Simulation summary

1. SrPbZn2Cl8 [I-4], in the unit cell of SrCaZn2Cl8: HSE06+BSE binding energy E_bind of the lowest momentum-direct exciton 0.708 eV, lowest dipole-allowed exciton energy 4.876 eV, lowest photon energy hν with α ≥ 10 μm⁻¹ 4.695 eV, reflectivity R(λ = 589 nm) 12.60 %, n at 589 nm 2.101
2. HfW2O8 [P-3m1]: HSE06+BSE binding energy E_bind of the lowest momentum-direct exciton 1.337 eV, lowest dipole-allowed exciton energy 3.951 eV, refractive index at 589 nm including excitonic effects 2.028
3. CaO [P6_3/mmc]: HSE06+BSE binding energy E_bind of the lowest momentum-direct exciton 0.817 eV, lowest dipole-allowed exciton energy 4.513 eV, lowest photon energy hν with α ≥ 10 μm⁻¹ 4.403 eV, reflectivity R(λ = 589 nm) 11.07 %, n at 589 nm 1.998 [experimental value: CaO (Fm-3m): refractive index 1.837 (single crystal, at 589 nm, 298 K)]
4. C3H9ClSi [P2_1/m], (100) biaxial strain, ε = +2%: HSE06+BSE binding energy E_bind of the lowest momentum-direct exciton 1.626 eV, lowest dipole-allowed exciton energy 5.572 eV, refractive index at 589 nm including excitonic effects 1.681
5. monoclinic benzene (C6H6) [P21/c]: HSE06+BSE binding energy E_bind of the lowest momentum-direct exciton 2.200 eV, refractive index at 589 nm including excitonic effects 1.886
6. Cd2BO3F [R-3c]: HSE06+BSE binding energy E_bind of the lowest momentum-direct exciton 1.242 eV, lowest dipole-allowed exciton energy 3.288 eV, refractive index at 589 nm including excitonic effects 1.632
7. C4H12F4O2Se2Sn2 [P-1], uniaxially strained by +2.4% along [100]: HSE06+BSE binding energy E_bind of the lowest momentum-direct exciton 1.665 eV, lowest dipole-allowed exciton energy 3.381 eV, refractive index at 589 nm including excitonic effects 1.919
8. SrSc2O4 [Ama2]: HSE06+BSE binding energy E_bind of the lowest momentum-direct exciton 0.715 eV, refractive index at 589 nm including excitonic effects 1.883
9. YScSe2O6F2 [Pm], (010) biaxial strain, ε = +1.6%: HSE06+BSE binding energy E_bind of the lowest momentum-direct exciton 1.322 eV, lowest dipole-allowed exciton energy 4.028 eV, refractive index at 589 nm including excitonic effects 1.898
10. Y2TeO6 [I-42m]: G0W0+BSE binding energy E_bind of the lowest momentum-direct exciton 1.205 eV, lowest dipole-allowed exciton energy 4.296 eV, refractive index at 589 nm including excitonic effects 1.932
11. C5H3Cl2N [Fmm2]: G0W0+BSE binding energy E_bind of the lowest momentum-direct exciton 1.962 eV, lowest dipole-allowed exciton energy 4.903 eV, refractive index at 589 nm including excitonic effects 1.758
12. KAgC2N2 [R-3m], -2% uniaxial strain along [1-100]: HSE06+BSE binding energy E_bind of the lowest momentum-direct exciton 1.617 eV, lowest dipole-allowed exciton energy 3.089 eV, refractive index at 589 nm including excitonic effects 1.818 [experimental value: unstrained KAgC2N2 (P-31c): refractive index 1.492 (powder, at 589 nm, in the basal plane, grain immersion in index oils)]
13. Ca4TeSF4 [Cmmm]: HSE06+BSE binding energy E_bind of the lowest momentum-direct exciton 0.721 eV, reflectivity R(λ = 589 nm) 15.51 %, n at 589 nm 2.300
14. SeO2 [P212121], +2.4% shear strain between [100] and [001]: HSE06+BSE binding energy E_bind of the lowest momentum-direct exciton 1.041 eV, lowest dipole-allowed exciton energy 3.856 eV, refractive index at 589 nm including excitonic effects 2.177 [experimental value: unstrained SeO2 (P42/mbc): refractive index 1.76 (at 589 nm)]
15. ScInC3N6 [Cm]: HSE06+BSE binding energy E_bind of the lowest momentum-direct exciton 0.593 eV, lowest dipole-allowed exciton energy 2.556 eV
16. LiNbO3-type LiTaO3, uniaxially strained by +2% along [1-100]: HSE06+BSE binding energy E_bind of the lowest momentum-direct exciton 0.517 eV, refractive index at 589 nm including excitonic effects 2.293 [experimental value: unstrained LiTaO3 (R3c): refractive index 2.176 (single crystal, n0)]
17. CO2 [P6_222]: G0W0+BSE binding energy E_bind of the lowest momentum-direct exciton 1.157 eV, lowest dipole-allowed exciton energy 9.206 eV, refractive index at 589 nm including excitonic effects 1.749 [experimental value: CO2 (cubic): refractive index 1.4 (at 589 nm, solid CO2)]
18. 3R β-CuCNS, uniaxially strained by -1.6% along [11-20]: HSE06+BSE binding energy E_bind of the lowest momentum-direct exciton 0.414 eV, lowest dipole-allowed exciton energy 3.285 eV, refractive index at 589 nm including excitonic effects 2.335
19. C8H14O4 [P1], at 0.5 GPa: HSE06+BSE binding energy E_bind of the lowest momentum-direct exciton 3.994 eV, lowest dipole-allowed exciton energy 5.911 eV, refractive index at 589 nm including excitonic effects 1.666
20. Si2H2Cl4 [P2_1/c], uniaxially strained by +1.5% along [001], zero transverse strain: HSE06+BSE binding energy E_bind of the lowest momentum-direct exciton 1.749 eV, lowest dipole-allowed exciton energy 4.103 eV, refractive index at 589 nm including excitonic effects 1.823
21. Sr2HFBr2 [P-4m2]: HSE06+BSE binding energy E_bind of the lowest momentum-direct exciton 0.590 eV, lowest dipole-allowed exciton energy 4.645 eV, refractive index at 589 nm including excitonic effects 1.986
22. CH3N3O2Se [P-1]: HSE06+BSE binding energy E_bind of the lowest momentum-direct exciton 3.292 eV, lowest dipole-allowed exciton energy 3.086 eV
23. BCl3 [P63/m], at 8 GPa: HSE06+BSE binding energy E_bind of the lowest momentum-direct exciton 1.658 eV, refractive index at 589 nm including excitonic effects 1.985
24. reidite (ZrSiO4) [I4_1/a]: HSE06+BSE binding energy E_bind of the lowest momentum-direct exciton 0.786 eV, lowest dipole-allowed exciton energy 5.358 eV, lowest photon energy hν with α ≥ 10 μm⁻¹ 5.226 eV, reflectivity R(λ = 589 nm) 12.79 %, n at 589 nm 2.114 [experimental value: ZrSiO4 (zircon, I41/amd): refractive index 1.95 (at 589 nm)]